- H2TaNbS6 in R3: PBE (remark: doubtful: it includes the strain energy of another functional's geometry) enthalpy of formation -0.42 eV per atom
- RuRh3Co2 in C2/m: PBE electronic DOS in a window of about ±0.2 eV centered on the Fermi energy 1.431 states/eV per atom, spin polarization near EF 0.37 %, highest spin magnetic moment among all atomic sites 1.265 μ_B
- Y2Al3BN6 in P3m1: PBE (remark: doubtful) conduction-band effective mass 0.35 m₀
- HgZn3S2Te2 in P3m1, under biaxial strain of -1.5% in the (0001) plane: PET-OMAD-S (machine-learned potential) volume per atom 24.3 Å^3/atom
- K4Ni6AuSi2 in R-3m: PBE enthalpy of formation 0.13 eV per atom
- cubic perovskite potassium tantalate: PBEsol one-third of the trace of the high-frequency dielectric tensor 5.530, directionally averaged long-wavelength refractive index 2.352, refractive index difference ne − no 0.000 [experimental value: electronic permittivity = 4.3 (single crystal, infrared reflectivity), refractive index = 2.2256 (single crystal, at 633 nm, refractive index at 1539 nm)]
- PbBi in C2/m: TPSS (remark: doubtful: it includes the strain energy of another functional's geometry) enthalpy of formation 0.12 eV per atom
- Pb2BiTaO6 in Pmm2: rVV10 unit cell dimension a 3.975 Å, unit cell dimension b 8.013 Å, length of lattice vector c 5.440 Å, crystal density 8.629 g/cm3, average nearest-neighbor distance 2.108 Å
- selenium (Se) in P3121: PBE+D3(BJ) crystal density 5.418 g/cm3, average nearest-neighbor distance 2.445 Å, unit cell dimension a 4.041 Å, length of lattice vector c 5.135 Å, shortest Se nearest-neighbor distance 2.445 Å [experimental value: density = 4.792 g/cm³ (hexagonal-rhombohedral, 293 K), a = 4.366, c = 4.954 Å (powder, X-ray diffraction reference card)]
- Mn5O8 in C2/m, under biaxial strain of +2% in the (001) plane: PBEsol (remark: doubtful: this method may have relaxed the cell to another structure than the given one) first-shell Mn bond distance (max.) 2.114 Å, strain perpendicular to the (001) plane -1.585 %
- rock-salt scandium monosulfide, +2% biaxial strain parallel to (001), zero out-of-plane strain: SCAN electronic DOS in a window of about ±0.2 eV centered on the Fermi energy 0.544 states/eV per atom, Fermi-surface average of vF 7.109 10⁵ m/s, strain energy per atom 8.090 meV per atom, half-trace of the in-plane stress tensor (compression negative) 5.029 GPa
- R-phase bismuth ferrite: SevenNet-0 (machine-learned potential) volume per atom 12.9 Å^3/atom [experimental value: volume = 12.36 Å³/atom (296 K, diffraction)]
- B1 yttrium nitride: PET-OMAD-S (machine-learned potential) volume per atom 14.3 Å^3/atom [experimental value: volume = 14.65 Å³/atom (diffraction)]
- GaCoO3 in Pm-3m, on the lattice of InCoO3: revPBE electronic DOS in a window of about ±0.2 eV centered on the Fermi energy 0.704 states/eV per atom, spin polarization near EF -63.15 %, highest spin magnetic moment among all atomic sites 1.454 μ_B
- W2SeTe3 in P-6m2, P3m1 site ordering, fraction of unlike pairs = 15%: PET-OMat-S+D3(BJ) (machine-learned potential) G_VRH 34.10 GPa, modulus of elasticity (Hill average) 83.33 GPa, frequency of the highest optical mode at Γ in the computed cell 285.4 1/cm, total energy with respect to the P3m1 configuration with 20% unlike-atom pairs 0.358 meV per atom, Poisson's ratio (Voigt–Reuss–Hill average) 0.222
- ZrO2 in P42/nmc: PBEsol volume per atom 11.1 Å^3/atom [experimental value: volume = 11.16 Å³/atom (diffraction)]
- SiGe in R-3m, +3% uniaxial strain along [11-20]: PBE (remark: doubtful: the gap is so narrow that the bands may be crossed or inverted) calculated lowest direct bandgap 0.090 eV
- Sb2TeSe in P3m1: PBE+D3(BJ) enthalpy of formation -0.17 eV per atom
- Sr6GaP5 in P63/mcm: optB88-vdW harmonic mean of the directional hole effective masses 0.957 m₀
- As2Se3, sheet: PBEsol EA 4.43 eV
- Sn2BiSb3Te8 in Cm: rev-vdW-DF2 unit cell dimension a 27.80 Å, unit cell dimension b 4.387 Å, length of lattice vector c 7.607 Å, crystal density 6.587 g/cm3, average nearest-neighbor distance 3.082 Å, conventional unit cell angle β 95.32 degrees
- sulfur (S) in P3221, pressure: 4.5 GPa: PBE+D3(BJ) lowest q = 0 optical phonon frequency ν_opt (minus sign if imaginary) 206.3 1/cm, one-third of the trace of the high-frequency dielectric tensor 10.20, directionally averaged long-wavelength refractive index 3.193 [experimental value: S (α, orthorhombic, Fddd) at ambient pressure: refractive index = 2.0377 (at 589 nm, orthorhombic)]
- copper cobalt tin selenide (Cu2CoSnSe4) in C2: LDA highest spin magnetic moment among all atomic sites 1.863 μ_B
- KCNTe in Pbcm: r2SCAN crystal density 3.094 g/cm3, average nearest-neighbor distance 1.832 Å, unit cell dimension a 7.325 Å, unit cell dimension b 7.044 Å, length of lattice vector c 8.019 Å, mean first-shell distance at the Te site 2.017 Å